With HSE06, we obtain for Rb2CoPd2S4 (Fmmm) (remark: the magnetic order is undecided) a largest atomic moment of 1.07 μB, a magnetisation of 0.00 T and a lead of parallel spins over the best other order of -1 meV per magnetic atom.
With r²SCAN+U, we obtain for Bi2Fe2Al2O9 (Pbam) a largest atomic moment of 3.97 μB, a magnetisation of 0.00 T and a lead of parallel spins over the best other order of -15 meV per magnetic atom.
With r2SCAN, we obtain for double perovskite barium manganese tungstate a largest atomic moment of 4.18 μB, a magnetisation of 0.00 T and a lead of parallel spins over the best other order of -16 meV per magnetic atom. As measured, it has an ordered moment of 4.5 μB (for Mn, give or take 0.1, at 2 K, by neutron diffraction, on a powder).
Calculations on alpha′-FeCo with PBEsol yield a largest atomic moment of 2.72 μB, a magnetisation of 2.37 T, a size of the spin polarisation at Fermi level of 60 % and a lead of parallel spins over the best other order of 181 meV per magnetic atom. When FeCo (Pm-3m) is measured, the ordered moment is 3.05 μB (ordered CsCl type, for Fe, approximate) and the saturation magnetisation is 2.433 T (wairauite).